Simulation summary

hybrid DFT (HSE06) run on AlB2-type ScB2, boron-site phosphorus, 1 in 16 finished: density of states within about 0.4 eV of the Fermi energy = 0.225 states/eV per atom
PBEsol+U run on LaMn7O12 (Im-3) finished: density of states within about 0.4 eV of the Fermi energy = 0.150 states/eV per atom, degree of spin polarisation around E_F = 100 %, largest on-site spin moment = 4.028 μB [measured: LaMn7O12 (C2/m): ordered moment = 3.86 μB (for Mn, the largest, on the A-site manganese, at 1.5 K, by neutron diffraction, on a powder)]
OFR2 run on Hf2IrAl3 (R-3m), neutral hafnium-on-aluminum antisite, 24-atom cell finished: density of states within about 0.4 eV of the Fermi energy = 0.693 states/eV per atom
DFT (PBEsol) run on MoCuAl4 (I4/mmm) finished: density of states within about 0.4 eV of the Fermi energy = 0.180 states/eV per atom
SOGGA run on Hf3Cu5 (P4/mmm) finished: density of states within about 0.4 eV of the Fermi energy = 0.571 states/eV per atom
DFT (r2SCAN) run on VWPt6 (P-6m2), platinum-site nickel (site 2 of 2), 1 in 18 finished: density of states within about 0.4 eV of the Fermi energy = 0.773 states/eV per atom
DFT (PBEsol) run on Y2AuZn3Ga4 (P-4m2) finished: density of states within about 0.4 eV of the Fermi energy = 0.316 states/eV per atom
hybrid DFT (HSE06) run on Sr2IrNi3Sn4 (P-4m2), nickel-site palladium (4-fold site), 1 in 12 finished: density of states within about 0.4 eV of the Fermi energy = 0.442 states/eV per atom
DFT (LDA) run on Mg3CdTe4 (Pm-3m) finished: density of states within about 0.4 eV of the Fermi energy = 0.250 states/eV per atom, ΔE_mix vs. Fm-3m CdTe and Fm-3m MgTe = 6.641 meV/atom
r²SCAN+SOC run on CaIr2Ge2 (I4/mmm), iridium-site iron, 1 in 10 finished: density of states within about 0.4 eV of the Fermi energy = 0.330 states/eV per atom
optB88-vdW run on TaMoS2Se2 (Pmc2_1), neutral selenium-on-sulfur antisite (next to 1 Mo and 2 Ta), 24-atom cell finished: density of states within about 0.4 eV of the Fermi energy = 0.487 states/eV per atom
DFT (r2SCAN) run on HfTiI6 (P-31m), neutral interstitial argon atom, 24-atom cell (remark: doubtful: the cells may differ in a second way, such as a distortion that only some of them made, so their differences needn't come from the stated change) finished: density of states within about 0.4 eV of the Fermi energy = 0.251 states/eV per atom, degree of spin polarisation around E_F = 54.93 %, total spin moment m_s of the cell = 5.698 μB, largest on-site spin moment = 1.458 μB
DFT (r2SCAN) run on CaRhGe2 (C2/m), neutral germanium vacancy (site 3 of 3), 32-atom cell finished: density of states within about 0.4 eV of the Fermi energy = 0.473 states/eV per atom
DFT (PBEsol) run on Pt3Te2Se (R32) finished: density of states within about 0.4 eV of the Fermi energy = 0.549 states/eV per atom
HISS run on Ta4B7P (Cmmm), close pair finished: density of states within about 0.4 eV of the Fermi energy = 0.296 states/eV per atom
r²SCAN+rVV10 run on TiVInC (P-3m1), indium-site zinc, 1 in 8 finished: density of states within about 0.4 eV of the Fermi energy = 0.489 states/eV per atom